At the AM05 level, Ga4SnS7 in Pc shows a mean atomic volume of 23 A^3/atom. Measurements on it find a volume of 22.91 Å³/atom (293 K, diffraction).
According to optB86b-vdW, KI in Fm-3m has a calculated VBM–CBM gap of 4.0 eV. Experimentally, it has a band gap of 6.34 eV.
According to PBE0, triclinic Hg$_7$InS$_6$Cl$_5$ in P-1 has a unit-cell parameter a of 7.573 Å, a b-axis lattice constant of 10.926 Å, a length of lattice vector c of 14.082 Å, a lattice angle α of 110.43 degrees, a lattice parameter β of 106.80 degrees and a γ of 91.68 degrees.
At the r2SCAN0 level, 2H-WSe$_2$ (remark: the highest of several in any direction) shows a Γ-point LO phonon wavenumber of 325 cm^-1.
At the r2SCAN0 level, hcp Tc shows a unit-cell parameter a of 2.713 Å and a length of lattice vector c of 4.335 Å. Experimentally, Tc (P63/mmc) has a = 2.741, c = 4.399 Å.
According to HSEsol, zinc-blende BN has a highest zone-center phonon frequency with LO-TO splitting of 1342 cm^-1 and a Γ-point LO phonon wavenumber of 1342 cm^-1. Experiment gives it a zone-centre LO phonon of 1305 cm⁻¹ (cubic, zinc blende, 298 K, Raman scattering).
At the evGW0 level, Sr2Si5N8 in Pmn21 (on the r2SCAN structure) shows a calculated lowest direct bandgap of 5.28 eV. When it is measured, the optical gap is 4.68 eV (at an unstated temperature, by diffuse reflection, on a powder).
According to r2SCAN+D3, MgCu2-type LaAl$_2$ has a unit-cell parameter a of 8.084 Å. Experimentally, it has a = 8.12 Å (Cu2Mg type (C15)).
At the revPBE level, ceria (CeO$_2$) shows a calculated lowest direct bandgap of 1.93 eV. Experiment gives it a smallest direct gap of 3.27 eV (cubic fluorite, powder, UV-vis absorption).
At the vdW-DF-cx level, rock-salt EuTe (remark: the same as without the splitting, since it is a metal in vdW-DF-cx) shows a highest zone-center phonon frequency with LO-TO splitting of 123 cm^-1. Experimentally, EuTe (phase not stated) has a zone-centre LO phonon of 145 cm⁻¹ (1.8 K, resonant Raman scattering).
At the BEEF-vdW level, monoclinic CaAlSiN$_3$ in Cc shows a unit-cell parameter a of 9.908 Å, a b-axis lattice constant of 5.691 Å, a length of lattice vector c of 5.076 Å and a lattice parameter β of 90.09 degrees.
At the r2SCAN level, orthorhombic Cs$_2$HgCl$_4$ in Pnma shows a bulk modulus B of 10 GPa.
According to r2SCAN+rVV10, monoclinic GaCl$_3$ in C2/m has a cohesive energy (E$_c$) of 3.10 eV atom⁻¹. In experiments on GaCl3 (phase not stated), the cohesive energy is 2.97 eV per atom (heats of formation).
According to r2SCAN+U, tetragonal Gd$_2$CuO$_4$ in I4/mmm has a spin magnetic moment μ$_S$ on the gadolinium atom of 6.85 μB and a spin magnetic moment μ$_S$ on the copper atom of 0.56 μB.
At the vdW-DF2 level, AlB2-type VB$_2$ in P6/mmm shows a unit-cell parameter a of 3.008 Å and a length of lattice vector c of 3.110 Å. In experiments on VB2 (P6/mmm), a = 3, c = 3.05 Å (AlB2 type, approximate).
According to rVV10, monoclinic K$_2$EuGeSe$_5$ in P2$_1$/c has an E$_{form}$ of -1.0 eV atom⁻¹.